Calculated properties

| compound | symmetry | system | functional | remark | result | measured |
|---|---|---|---|---|---|---|
| Zr3GeO8 | Immm | - | PBE | - | ρ 5.352 g cm⁻³; average nearest-neighbour interatomic distance 2.003 Å; unit-cell edge length a 6.387 Å; lattice constant b 6.788 Å; unit cell dimension c 6.789 Å; Zr-site bond length averaged over the 6 nearest neighbours 2.111 Å | - |
| IrCo3Si4 | Pm | - | PET-OMat-S (machine-learned potential) | - | lowest zone-center optical phonon frequency (negative if imaginary) 132.1 1/cm | - |
| Sr2HfRuO6 | I4/m | lattice fixed to that of Sr2TiRuO6 | r²SCAN | - | DOS within ~0.2 eV of EF 0.240 states/eV per atom; spin polarization near the Fermi level -100 %; maximum local spin moment 1.431 μ_B | - |
| elpasolite CLLC | - | - | PBE+D3 | doubtful: it includes the strain energy of another functional's geometry | heat of formation -2.3 eV per atom | - |
| ordered Sn0.4Ge0.6Se0.4Te0.6 | Cm | (001) in-plane biaxial strain of +3% | PBEsol | - | strain energy Es 11.80 meV/atom; half-trace of the in-plane stress tensor (compression negative) 2.268 GPa | - |
| BeTeO4 | I-4 | strained +1.8% in shear between [100] and [001] | r²SCAN | - | εs 5 | - |
| Hf2SiN4 | R3m | - | SevenNet-0 (machine-learned potential) | doubtful: it relaxed to a cell whose proportions differ from the given one's by over 8% | heat of formation -1.3 eV per atom | - |
| yttrium tantalate | P-4m2 | at 10 GPa | PBEsol | - | cell volume per atom 11 A^3/atom | YTaO4 (P2/c) at ambient pressure: volume = 12.21 Å³/atom (diffraction) |
| Ta2Br | C2/m | - | PET-MAD-S 1.6 (machine-learned potential) | - | K0 135 GPa | - |
| germanium selenide | - | 2D slab | PBE | - | unit-cell edge length a 3.665 Å; average nearest-neighbour interatomic distance 2.564 Å; height difference Δz between the highest and lowest atoms 1.447 Å | - |
| YAlS3 | R32 | - | PBEsol | doubtful | harmonic mean of the directional hole effective masses 0.685 m_0 | - |
| Fe3Pt2Ni3 | P4mm | - | PBEsol | - | unit-cell edge length a 3.622 Å; unit cell dimension c 7.356 Å; ρ 12.63 g cm⁻³; average nearest-neighbour interatomic distance 2.537 Å | - |
| RuCoAl2 | P4/mmm | - | PBE | - | unit-cell edge length a 2.940 Å; unit cell dimension c 5.853 Å; ρ 7.021 g cm⁻³; average nearest-neighbour interatomic distance 2.530 Å | - |
| ScGe2SbTe5 | P3m1 | - | r²SCAN | - | harmonic mean of the directional hole effective masses 0.116 m_0 | - |
| Al2Sn | I4/mmm | - | PBE+D3(BJ) | doubtful | DOS within ~0.2 eV of EF 0.424 states/eV per atom; mean Fermi speed 12.52 10⁵ m/s | - |
| infinite-layer CaCuO2 | - | - | PBEsol | - | DOS within ~0.2 eV of EF 0.175 states/eV per atom; mean Fermi speed 6.715 10⁵ m/s; Voigt–Reuss–Hill shear modulus 70.26 GPa; aggregate Young's modulus Y (VRH) 179.5 GPa; elastic modulus C11 322.4 GPa; elastic modulus C12 166.2 GPa | - |
| ScBN2 | P-62m | - | rev-vdW-DF2 | doubtful | DOS within ~0.4 eV of EF 0.099 states/eV per atom | - |
| CoPd | P-6m2 | - | revTPSS | doubtful: it includes the strain energy of another functional's geometry | heat of formation 0.1 eV per atom | - |
| MoS2 | - | sheet | HSE06@PBE | - | theoretical Eg^dir 2.387 eV | - |
| AgCu2Sn | Fm-3m | - | PBE | - | DOS within ~0.2 eV of EF 0.225 states/eV per atom; mean Fermi speed 11.82 10⁵ m/s | - |
| Ag3Cu3Sn2 | Pm | -1.5% uniaxial strain along [010] | LDA | - | DOS within ~0.2 eV of EF 0.276 states/eV per atom; strain energy Es 1.123 meV/atom; σ (uniaxial, tension positive) -1.109 GPa | - |
| Ga4SeS3 | P-6m2 | - | PBE+D3(BJ) | - | conduction-band effective mass 0.18 m_0 | - |
| NiAs-type PtSn | P6_3/mmc | - | r²SCAN | - | unit-cell edge length a 4.141 Å; unit cell dimension c 5.481 Å; ρ 12.80 g cm⁻³; average nearest-neighbour interatomic distance 2.748 Å; shortest Sn nearest-neighbour distance 2.756 Å; first-shell Sn bond distance (max.) 2.756 Å | a = 4.104, c = 5.436 Å (NiAs type, 298 K), density = 13.18 g/cm³ (niggliite, nickeline group) |
| BaSnN2C2S2Cl2 | Pm | (001) in-plane biaxial strain of -0.8% | PBEsol | - | cell volume per atom 21 A^3/atom | - |